Simulation summary

Crystal & Symmetry & Case & Theory & Remark & Result & measured \\
\hline
NiAs-type TiAs & P63/mmc & started as NiAs type & PBE & - & transverse speed of sound in a polycrystal 3.342 km/s; elastic Debye temperature 424.0 K & - \\
Co6AlTa & P-6m2, No. 187 & - & AM05 & - & net moment 0.69 μB/atom & - \\
MnIn2Ba2O6 & I4/mmm, No. 139 & - & PET-OMat-S (machine-learned potential) & - & volume 16.3 Å³/atom & - \\
Ni2Co3Fe5 & Cmmm, No. 65 & - & revPBE & - & net moment 2.05 μB/atom & - \\
WRu3O8 & P2/m & +1.5% biaxial strain in the (001) plane & r²SCAN & - & longest distance from O to its first shell of neighbours 2.080 Å; strain normal to the (001) plane -2.226 % & - \\
ZnHgMgTe3 & Cm, No. 8 & - & PBEsol+D3 & doubtful: it includes the strain energy of another functional's geometry & energy relative to the P3m1 order with 33% unlike pairs 3.219 meV/atom & - \\
cubic MoSrO3 & Pm-3m, No. 221 & - & PBE & - & density 6.029 g/cm³; mean distance to the nearest neighbour 2.163 Å; lattice constant a 3.996 Å; mean distance from the Sr site to its 12 nearest neighbours 2.825 Å & density = 6.127 g/cm³ (cubic perovskite, theoretical density), a = 3.976 Å (cubic perovskite, X-ray powder diffraction) \\
alpha-NaOH & - & -3% axial strain in the [010] direction & PBE & - & computed smallest direct gap 2.950 eV & - \\